Simulation summary

r2SCAN run on Cd2HgZn3Se6 (space group No. 156) finished: computed widest gap near the Fermi level = 0.635 eV, computed gap between filled and empty levels = 0.635 eV
HSE06 run on GaAl2BN4 (space group No. 82), Sn substituting for Ga (Sn(Ga)), 1 in 5 finished: computed widest gap near the Fermi level = 4.162 eV, computed gap between filled and empty levels = 0.000 eV
r2SCAN run on B-V2O5 (space group C2/c), Si substituting for V, 1 in 8 finished: computed widest gap near the Fermi level = 0.985 eV, computed gap between filled and empty levels = 0.985 eV [expt.: undoped V2O5 (Pmmn): band gap = 2.17 eV]
r2SCAN run on CdZnO2 (space group I-42d) finished: computed widest gap near the Fermi level = 0.353 eV, computed gap between filled and empty levels = 0.353 eV
r²SCAN+rVV10 run on SrNi4O8 (space group No. 166), Al substituting for O (Al(O)) (site 2 of 2), 1 in 16 finished: computed widest gap near the Fermi level = 0.275 eV, computed gap between filled and empty levels = 0.275 eV
r2SCAN run on copper(I) tetracyanoborate (space group No. 215), Zr substituting for Cu (Zr(Cu)), 1 in 4 finished: computed widest gap near the Fermi level = 1.679 eV
r2SCAN run on Sr4Hf3ZrO12 (space group No. 2), Ba substituting for Sr (Ba(Sr)) (site 2 of 2), 1 in 8 finished: computed widest gap near the Fermi level = 4.522 eV, computed gap between filled and empty levels = 4.522 eV
GW (G0W0@r²SCAN) run on Na3InP2O8 (space group No. 12), Si substituting for P (Si(P)), 1 in 8 finished: computed widest gap near the Fermi level = 3.483 eV, computed gap between filled and empty levels = 2.768 eV
DD-r²SCANH run on KB2TaO6 (space group No. 31), neutral B vacancy (V(B)), 40-atom cell (remark: doubtful) finished: computed widest gap near the Fermi level = 3.656 eV
r2SCAN run on CsAgZrF6 (space group No. 149), neutral Ar interstitial (Ar(i)), 27-atom cell finished: computed widest gap near the Fermi level = 4.042 eV, computed gap between filled and empty levels = 4.042 eV
HSE06 run on Ba2HFBr2 (space group No. 115), I substituting for Br (I(Br)), 1 in 8 finished: computed widest gap near the Fermi level = 4.805 eV, computed gap between filled and empty levels = 4.805 eV
HSE06 run on MgB2S4 (space group No. 87) finished: computed widest gap near the Fermi level = 3.165 eV, computed gap between filled and empty levels = 3.165 eV
HSE06 run on Sn3Ge5S3Te5 (space group No. 6) finished: computed widest gap near the Fermi level = 0.564 eV, computed gap between filled and empty levels = 0.564 eV
HSE06 run on chalcopyrite AgAlSe2 (space group I-42d), Be substituting for Ag, 1 in 8 finished: computed widest gap near the Fermi level = 2.155 eV, computed gap between filled and empty levels = 0.000 eV [expt.: undoped AgAlSe2 (chalcopyrite, I-42d): band gap = 2.55 eV]
r2SCAN run on fergusonite YNbO4 (space group C2/c), Ru substituting for Nb, 1 in 4 finished: computed widest gap near the Fermi level = 1.051 eV, computed gap between filled and empty levels = 0.498 eV [expt.: undoped YNbO4 (monoclinic fergusonite, C2/c): band gap = 4.55 eV (powder, UV-vis diffuse reflectance)]
MS0 run on CaAl2SiO6 (space group Cc) finished: computed widest gap near the Fermi level = 5.617 eV, computed gap between filled and empty levels = 5.617 eV
MS0 run on MgZnO2 (space group No. 25) finished: computed widest gap near the Fermi level = 2.064 eV, computed gap between filled and empty levels = 2.064 eV [expt.: MgZnO2 (alloy, P63mc): band gap = 4.5 eV (film)]
HSE06 run on ScIn2AlN4 (space group No. 10), neutral Sc-on-In antisite defect (Sc(In)) (site 1 of 2), 32-atom cell finished: computed widest gap near the Fermi level = 2.469 eV, computed gap between filled and empty levels = 2.469 eV
PBEsol run on Cd8S7Se (space group R3m), neutral Cd interstitial, 48-atom cell finished: computed widest gap near the Fermi level = 0.479 eV, computed gap between filled and empty levels = 0.000 eV
PBEsol run on ZrGeO4 (space group C2/c), Si substituting for Ge, 1 in 4 (remark: doubtful: it relaxed to a cell whose proportions differ from the given one's by over 8%) finished: computed widest gap near the Fermi level = 3.945 eV, computed gap between filled and empty levels = 3.945 eV
r²SCAN+D3(BJ) run on Ga8Se5S3 (space group No. 156), Si substituting for Ga (Si(Ga)) (site 3 of 8), 12.5% Si (remark: doubtful) finished: computed widest gap near the Fermi level = 0.658 eV
LDA run on Pb2SnBr6 (space group No. 166) finished: computed widest gap near the Fermi level = 1.982 eV, computed gap between filled and empty levels = 1.982 eV
N12 run on HP-bismuth trioxide, Sb substituting for Bi (Sb(Bi)) (3-fold site), 1 in 16 finished: computed widest gap near the Fermi level = 1.749 eV, computed gap between filled and empty levels = 1.749 eV [expt.: undoped Bi2O3 (α, P21/c): band gap = 2.84 eV (powder)]
HSE06 run on SrYAgSe3 (space group No. 12), neutral Ag vacancy (V(Ag)), 36-atom cell finished: computed widest gap near the Fermi level = 1.652 eV, computed gap between filled and empty levels = 0.000 eV